Benchmark for CsPr2Ag3Te5 (Cmcm)

Volume. Calculations give 32.21 Å³/atom with r2SCAN+rVV10. Experiment gives 32.10 Å³/atom (293 K, diffraction).